First-principles data

## Zr6W in #148
r2SCAN results
lattice constant a: 13.09 Å
lattice constant c: 3.113 Å
density: 7.885 g/cm³
mean distance to the nearest neighbour: 2.832 Å

## Bi8Te3 in #166, -0.5% biaxial strain in the (0001) plane
r2SCAN results
lattice constant a: 4.477 Å
lattice constant c: 68.57 Å
density: 8.599 g/cm³
mean distance to the nearest neighbour: 3.088 Å
shortest distance from Bi to its first shell of neighbours: 3.054 Å
longest distance from Bi to its first shell of neighbours: 3.276 Å

## FeCo3B4 in #6, -0.75% uniaxial strain along [010]
PBEsol results
lattice constant a: 3.908 Å
lattice constant b: 3.004 Å
lattice constant c: 5.143 Å
density: 7.588 g/cm³
mean distance to the nearest neighbour: 1.950 Å
shortest distance from Fe to its first shell of neighbours: 2.083 Å

## Ca2MgAg4Ga3 in P-4m2
r2SCAN results
lattice constant a: 4.352 Å
lattice constant c: 11.14 Å
density: 5.861 g/cm³
mean distance to the nearest neighbour: 2.732 Å

## C16H4F6P2O2 in P-1
r2SCAN+D3(BJ) results
remark: doubtful: two programs disagree under rVV10
lattice constant a: 3.733 Å

## Ca2GdIr2Ga7 in #166
PBE+U results
lattice constant a: 5.547 Å
lattice constant c: 26.25 Å

## In4AlP4Sb in #44, at 2 GPa
r2SCAN results
lattice constant a: 4.164 Å
lattice constant b: 4.164 Å
lattice constant c: 29.39 Å
density: 4.770 g/cm³
mean distance to the nearest neighbour: 2.518 Å
shortest distance from Sb to its first shell of neighbours: 2.734 Å

## TaNb3As2P2 in #5
r2SCAN results
lattice constant a: 4.798 Å
lattice constant b: 11.61 Å
lattice constant c: 4.798 Å
density: 8.346 g/cm³
mean distance to the nearest neighbour: 2.557 Å
β of the conventional cell: 90.54 °

## Sn5SSe3Te in #107, -2% uniaxial strain along [001]
HSE06 results
lattice constant a: 4.282 Å
lattice constant c: 30.07 Å
density: 5.964 g/cm³
mean distance to the nearest neighbour: 2.824 Å
shortest distance from Te to its first shell of neighbours: 3.018 Å
longest distance from Te to its first shell of neighbours: 3.224 Å

## SrCaAu2Ga2 in #164
r2SCAN results
lattice constant a: 4.562 Å
lattice constant c: 7.730 Å
density: 7.880 g/cm³
mean distance to the nearest neighbour: 2.846 Å
shortest distance from Ca to its first shell of neighbours: 3.133 Å
longest distance from Ca to its first shell of neighbours: 3.135 Å

## Ga3AlPAs3 in Pmm2, -3% uniaxial strain along [100]
HSE06 results
lattice constant a: 3.856 Å
lattice constant b: 7.956 Å
lattice constant c: 5.691 Å
density: 4.678 g/cm³
mean distance to the nearest neighbour: 2.399 Å
shortest distance from Ga to its first shell of neighbours: 2.379 Å

## Sc3Sb2Te in #194, +2% uniaxial strain along [1-100]
r2SCAN results
lattice constant a: 4.232 Å
lattice constant c: 20.25 Å
density: 5.416 g/cm³
mean distance to the nearest neighbour: 2.919 Å
shortest distance from Te to its first shell of neighbours: 3.031 Å
longest distance from Te to its first shell of neighbours: 3.056 Å

## Ag2Al2S3Te in #5, +0.8% uniaxial strain along [001]
HSE06 results
lattice constant a: 12.04 Å
lattice constant b: 5.808 Å
lattice constant c: 6.076 Å
density: 4.356 g/cm³
mean distance to the nearest neighbour: 2.383 Å
shortest distance from Al to its first shell of neighbours: 2.265 Å

## Ca2NiAsO6 in #87
PBE+U results
lattice constant a: 5.311 Å
lattice constant c: 7.917 Å

## CsAu in #221, at 4 GPa
PBEsol results
lattice constant a: 3.942 Å
density: 8.943 g/cm³
mean distance to the nearest neighbour: 3.414 Å
shortest distance from Cs to its first shell of neighbours: 3.414 Å
longest distance from Cs to its first shell of neighbours: 3.414 Å
change in volume: -15.52 %
measured: CsAu (CsCl type, Pm-3m) at ambient pressure: density 7.065 g/cm³; CsAu (Pm-3m) at ambient pressure: a = 4.262 Å (diffraction)

## Si2HCl5 in P21/c, at 1.5 GPa
r2SCAN+D3(BJ) results
lattice constant a: 6.892 Å
lattice constant b: 11.97 Å
lattice constant c: 9.293 Å
density: 2.121 g/cm³
mean distance to the nearest neighbour: 1.893 Å
shortest distance from Cl to its first shell of neighbours: 2.029 Å

## cation-ordered rock-salt Li3NbO4
HSE06 results
lattice constant a: 8.389 Å
density: 3.999 g/cm³
mean distance to the nearest neighbour: 1.971 Å
measured: a = 8.433 Å (cubic, powder X-ray diffraction)

## Si2CGe in #8
r2SCAN results
lattice constant a: 12.96 Å
lattice constant b: 3.453 Å
lattice constant c: 8.449 Å
density: 3.861 g/cm³
mean distance to the nearest neighbour: 2.061 Å
β of the conventional cell: 106.1 °

## In4SeS in R-3m, at 2 GPa
r2SCAN results
lattice constant a: 3.934 Å
lattice constant c: 67.48 Å
density: 6.282 g/cm³
mean distance to the nearest neighbour: 2.835 Å
shortest distance from In to its first shell of neighbours: 2.743 Å
longest distance from In to its first shell of neighbours: 3.180 Å

## InAl2As3 in #9
HSE06 results
lattice constant a: 7.111 Å
lattice constant b: 12.33 Å
lattice constant c: 7.107 Å
density: 4.445 g/cm³
mean distance to the nearest neighbour: 2.480 Å
β of the conventional cell: 109.3 °

## Sc8SnP6 in #148, at 1.5 GPa
r2SCAN results
lattice constant a: 6.504 Å
lattice constant c: 26.10 Å
density: 3.460 g/cm³
mean distance to the nearest neighbour: 2.583 Å
mean distance from the Sn site to its 6 nearest neighbours: 2.755 Å

## C6Cl2N4S2 in #14
HSE06+D3 results
lattice constant a: 4.043 Å
lattice constant b: 7.354 Å
lattice constant c: 15.83 Å
density: 1.922 g/cm³
mean distance to the nearest neighbour: 1.437 Å
β of the conventional cell: 104.9 °
measured: a = 3.842, b = 7.434 Å (single crystal, 293 K, single-crystal X-ray diffraction, on the paper's own axes)

## In4GeS3 in I4/mmm, at 1 GPa
r2SCAN results
lattice constant a: 5.596 Å
lattice constant c: 11.15 Å
density: 5.975 g/cm³
mean distance to the nearest neighbour: 2.779 Å
shortest distance from S to its first shell of neighbours: 2.787 Å
longest distance from S to its first shell of neighbours: 2.814 Å

## BaCoSe2O8 in #148, spins parallel
PBEsol results
lattice constant a: 5.002 Å
lattice constant c: 22.34 Å
density: 4.962 g/cm³
mean distance to the nearest neighbour: 1.805 Å